Q: What does r2SCAN with spin–orbit coupling give for Mo1 O8 P2 (#14)?
A: The electronic band gap at the r2SCAN+SOC level is 2.11 eV.

Q: What does r2SCAN with spin–orbit coupling give for Cl1 Cu1 Hg1 Se1 (#55)?
A: The electronic band gap at the r2SCAN+SOC level is 0.74 eV.

Task: estimate the r2SCAN with spin–orbit coupling result for C28H22Cd3O20P4 (#2).
Answer: electronic band gap at the r2SCAN+SOC level 3.73 eV

Task: estimate the r2SCAN with spin–orbit coupling result for Cl6 Cu2 In1 K1 (#148).
Answer: electronic band gap at the r2SCAN+SOC level 1.56 eV

Experimentally, ZnTe (phase not stated) has a band gap of 2.26 eV (300 K, direct; zincblende and wurtzite not distinguished).
Q: What does r2SCAN with spin–orbit coupling give for ZnTe (P42/mnm)?
A: The electronic band gap at the r2SCAN+SOC level is 1.71 eV.

Task: estimate the r2SCAN with spin–orbit coupling result for Bi6O7Cl3F (Pnma).
Answer: electronic band gap at the r2SCAN+SOC level 2.81 eV

Task: estimate the r2SCAN with spin–orbit coupling result for Cl1 F1 H1 Rb1 (#46).
Answer: electronic band gap at the r2SCAN+SOC level 5.67 eV

Task: estimate the r2SCAN with spin–orbit coupling result for F3 O1 Sb1 (#71).
Answer: electronic band gap at the r2SCAN+SOC level 2.55 eV

Task: estimate the r2SCAN with spin–orbit coupling result for Ba4 O9 Ta2 (#176).
Answer: electronic band gap at the r2SCAN+SOC level 4.58 eV

Q: What does r2SCAN with spin–orbit coupling give for Se11 Ta2 Tl4 (#2)?
A: The electronic band gap at the r2SCAN+SOC level is 1.18 eV.

Task: estimate the r2SCAN with spin–orbit coupling result for Ba1 S3 Si1 (#15).
Answer: electronic band gap at the r2SCAN+SOC level 3.18 eV

Measurements on BaZr0.5Sn0.5O3 (alloy, Pm-3m) find a band gap of 4.2 eV (UV-vis diffuse reflectance at room temperature).
Task: estimate the r2SCAN with spin–orbit coupling result for Ba2 O6 Sn1 Zr1 (#225).
Answer: electronic band gap at the r2SCAN+SOC level 4.79 eV

Q: What does r2SCAN with spin–orbit coupling give for N2 Nb1 Y1 (#194)?
A: The electronic band gap at the r2SCAN+SOC level is 0.07 eV.

Task: estimate the r2SCAN with spin–orbit coupling result for BaSrCdAsP (Cmc21).
Answer: electronic band gap at the r2SCAN+SOC level 1.08 eV

Task: estimate the r2SCAN with spin–orbit coupling result for Ba3 Ca4 Mg3 O24 Si6 Sr2 (#143).
Answer: electronic band gap at the r2SCAN+SOC level 5.89 eV

Q: What does r2SCAN with spin–orbit coupling give for Ra2LuSbO6 (Fm-3m)?
A: The electronic band gap at the r2SCAN+SOC level is 3.98 eV.

Q: What does r2SCAN with spin–orbit coupling give for Cs3 O8 Te2 Tl1 (#164)?
A: The electronic band gap at the r2SCAN+SOC level is 3.07 eV.

Q: What does r2SCAN with spin–orbit coupling give for C17H11N5O2 (P-1)?
A: The electronic band gap at the r2SCAN+SOC level is 1.64 eV.

Task: estimate the r2SCAN with spin–orbit coupling result for OsPS (P21/c).
Answer: electronic band gap at the r2SCAN+SOC level 0.97 eV

As measured, CsPb2Br5 (I4/mcm) has an optical gap of 3.26 eV (tetragonal, powder, UV-visible absorption spectroscopy).
Q: What does r2SCAN with spin–orbit coupling give for tetragonal CsPb2Br5 (I4/mcm)?
A: The electronic band gap at the r2SCAN+SOC level is 2.82 eV.

Q: What does r2SCAN with spin–orbit coupling give for Al1 Bi1 Cl6 (#14)?
A: The electronic band gap at the r2SCAN+SOC level is 3.48 eV.

Experimentally, RbMoO3(IO3) (Pna21) has a band gap of 3.1 eV (approximate).
Q: What does r2SCAN with spin–orbit coupling give for rubidium molybdenyl iodate (RbMoO3(IO3)) (#33)?
A: The electronic band gap at the r2SCAN+SOC level is 2.83 eV.

In experiments on Kr (Fm-3m), the band gap is 11.59 eV.
Q: What does r2SCAN with spin–orbit coupling give for hexagonal close-packed krypton?
A: The electronic band gap at the r2SCAN+SOC level is 7.84 eV.

Q: What does r2SCAN with spin–orbit coupling give for O9 S2 Ta2 (#14)?
A: The electronic band gap at the r2SCAN+SOC level is 2.90 eV.

Q: What does r2SCAN with spin–orbit coupling give for Ag3 Hf1 Li1 Te4 (#215)?
A: The electronic band gap at the r2SCAN+SOC level is 1.77 eV.

Task: estimate the r2SCAN with spin–orbit coupling result for C9H9ClCuN5 (#2).
Answer: electronic band gap at the r2SCAN+SOC level 2.59 eV

Q: What does r2SCAN with spin–orbit coupling give for Mg4 Se6 Sn1 (#9)?
A: The electronic band gap at the r2SCAN+SOC level is 2.16 eV.

Q: What does r2SCAN with spin–orbit coupling give for Li5AgSe3 (C2/c)?
A: The electronic band gap at the r2SCAN+SOC level is 2.27 eV.

Q: What does r2SCAN with spin–orbit coupling give for H6 O6 Pt1 Rb2 (#147)?
A: The electronic band gap at the r2SCAN+SOC level is 3.19 eV.

Task: estimate the r2SCAN with spin–orbit coupling result for As2 Cs1 Rb1 S4 (#5).
Answer: electronic band gap at the r2SCAN+SOC level 2.13 eV

Task: estimate the r2SCAN with spin–orbit coupling result for Li2PbCdO4 (I-42m).
Answer: electronic band gap at the r2SCAN+SOC level 1.13 eV

Q: What does r2SCAN with spin–orbit coupling give for Mg3 S1 Se2 (#9)?
A: The electronic band gap at the r2SCAN+SOC level is 3.45 eV.